DFT results

PrGeBO5 (space group P31) was studied in r2SCAN, where its electron density of states mass equals 0.53 m_e, its effective density of conduction states at 300 K equals 9.6e+18 per cm³, its distance to the next conduction band equals 1.03 eV, its hole mass equals 3.2 m_e, its hole density of states mass equals 5.1 m_e and its effective density of valence states at 300 K equals 2.9e+20 per cm³.
Cs2Cu2ZrSe4 (space group C222) was studied in r²SCAN+rVV10, where its energy above hull equals 13 meV/atom, its cohesive energy equals 4.13 eV/atom and its density equals 5.26 g/cm³.
TiV4Ir5 (space group Pmma) was studied in r2SCAN, where its volume equals 13.9 Å³ per atom.
KNpTiO5 (space group C2/c) was studied in r2SCAN, where its magnetisation equals 0.18 T.
CdZn4Te5 (space group P3m1) was studied in r²SCAN+rVV10, where its bulk modulus equals 49 GPa.
Within r²SCAN+rVV10 shifted to the HSE06 gap, C8H14O5 (space group P21) is found to have a refractive index at 589 nm (along b) of 1.59, a refractive index at 589 nm (nearly perpendicular to the ab plane) of 1.59 and a refractive index at 589 nm (at 8° from a) of 1.60.
Ti2NbO6 (space group P-31m) was studied in r²SCAN+U shifted to the HSE06 gap, where its theoretical onset above band gap equals 0.06 eV, its onset of direct absorption at 10 per μm equals 1.40 eV, its direct absorption at 589 nm equals 16 per μm and its efficiency of an ideal solar cell 0.5 μm thick by direct absorption equals 30.6 %.
Y2Rh3Pt (space group R-3m) was studied in r2SCAN, where its unscreened plasma energy of free electrons equals 3.64 eV, its lowest plasmon equals 9.85 eV, its plasmonic quality −ε1/ε2 at 633 nm equals 0.35, its sunlight absorbed by an opaque piece equals 35 %, its daylight through a 10 nm film equals 18 % and its width of hyperbolic range equals 0.00 eV.
KCrP4O12 (space group C2/m) was studied in r²SCAN+U, where its quadrupole coupling size (Cr) equals 5.91 MHz and its highest NQR line (Cr) equals 3.31 MHz.
Rb2NaNiCl6 (space group P-3m1) was studied in HSE06, where its sizes of the largest moments within atomic spheres (Ni) equals 1.38 μB.
NaFe3(CO3)4 (space group R32) was studied in r²SCAN+U, where its nearest neighbours (C–O) equals 1.27 Å, its nearest neighbours (Fe–O) equals 2.03 Å and its nearest neighbours (Na–O) equals 2.43 Å.
Within r²SCAN+rVV10, C15H20N2O3 (space group Cc) is found to have an electrons per atom (filled shells, C 2p) of 2.8, a band centre from the valence band top (filled shells, C 2p) of -4.81 eV, an electrons per atom (filled shells, H 1s) of 0.6, a band centre from the valence band top (filled shells, H 1s) of -5.59 eV, an electrons per atom (filled shells, O 2p) of 4.9 and a band centre from the valence band top (filled shells, O 2p) of -2.86 eV.
C40 TaGe2 (space group P6422) was studied in r2SCAN, where its shear modulus equals 116 GPa, its Young's modulus equals 282 GPa, its Poisson ratio equals 0.21, its density equals 11.3 g/cm³, its hydrostatic bulk modulus equals 162 GPa and its universal anisotropy index equals 0.11. Measurements on TaGe2 (P6422) find a density of 11.392 g/cm³ (CrSi2 type, X-ray density).
Within r2SCAN, Zr2NbAl (space group P4/mmm) is found to have a nearest neighbours (Zr–Nb) of 2.95 Å and a nearest neighbours (Zr–Al) of 2.97 Å.
Within r²SCAN+rVV10, CuC10O2N2H8S2 (space group P-1) is found to have a volume of 10.6 Å³ per atom. When CuC10O2N2H8S2 (P-1) is measured, the volume is 10.94 Å³/atom (150 K, diffraction).
Within r2SCAN, YbY2S4 (space group I-42d) is found to have a volume of 20.7 Å³ per atom.